DFT results

TiSi₂C₃ in I4̄m2, under biaxial strain of -0.5% in the (001) plane by GLLB-SC => calculated energy gap 1.69 eV
LaRuSi₃ in I4mm by PBE => calculated energy gap 0.00 eV; vs expt.: band gap = 0 eV (a metal, no gap)
spinel Mg₂SiO₄, under uniaxial strain of +2.4% in the [001] direction, other dimensions fixed by HSE06@PBE => calculated energy gap 6.65 eV; vs expt.: unstrained Mg2SiO4 (forsterite, Pnma): optical gap = 7.5 eV (single crystal, onset of absorption, possibly excitonic, band gap may be higher, optical transmission)
zinc-blende ZnS in F4̄3m, under 9 GPa pressure by B3LYP => calculated energy gap 4.09 eV; vs expt.: ZnS (sphalerite, F-43m) at ambient pressure: band gap = 3.7 eV (0 K)
hawleyite (CdS) by r2SCAN => calculated energy gap 1.59 eV; vs expt.: band gap = 2.42 eV (sphalerite, 298 K)
3C-SiC in F-43m, -3.6% biaxial strain in the (001) plane, other dimensions held by GFN1-xTB (tight binding) => calculated energy gap 1.77 eV; vs expt.: unstrained SiC (3C, F-43m): band gap = 2.23 eV (300 K)
AlBN₂ in P3m1, under biaxial strain of -2.4% in the (101̄0) plane by PBEsol => calculated energy gap 4.15 eV
inverse perovskite LiBaF₃ by HSE06@PBE => calculated energy gap 8.90 eV; vs expt.: band gap = 9.8 eV
zinc-blende ZnSe in F-43m, +1% biaxial strain in the (111) plane by AM05 => calculated energy gap 1.19 eV; vs expt.: unstrained ZnSe (zincblende, F-43m): band gap = 2.67 eV
diamond (C), +1.6% axial strain in the [001] direction by GW (G0W0 from PBE) => calculated energy gap 5.24 eV; vs expt.: unstrained C (diamond, Fd-3m): band gap = 5.5 eV (298 K)
AlInP₂ in P4̄m2 by GW (G0W0 from PBE) => calculated energy gap 2.08 eV; vs expt.: Al0.5In0.5P (alloy, F-43m): smallest direct gap = 2.69 eV (film, 5 K)
zinc-blende AlAs in F-43m, -2.4% uniaxial strain along [110] by HSE06 => calculated energy gap 1.91 eV; vs expt.: unstrained AlAs (F-43m): band gap = 2.16 eV (approximate)